Calculated properties

MgVO3 in Cmcm, no. 63, (100) plane strained biaxially by +1.6% by DFT-r2SCAN => volume per atom 14.2 A^3/atom; vs measured: unstrained MgVO3 (Cmmm): volume = 13.88 Å³/atom (diffraction)